Calculated properties

[HSE06+D3] WSe2 in P63/mmc: average volume per atom = 18.9 A^3/atom; vs measured: volume 20.26 Å³/atom (diffraction)
[r2SCAN] rock-salt SnAs in Fm-3m: average volume per atom = 23.8 A^3/atom
[r2SCAN] Sn2Ru4TaY in I4_1/amd, No. 141: average volume per atom = 16.8 A^3/atom
[HSE06] Mg9Ca5LiP9S in P3m1, No. 156: average volume per atom = 21.3 A^3/atom